Calculated properties

formula	space group	system	experiment	functional	calculated smallest direct gap [eV]
InS	#160	sheet, 4L	bulk InS (Pnnm): smallest direct gap = 2.45 eV (single crystal, 290 K, electroreflectance)	HSE06@PBE	1.683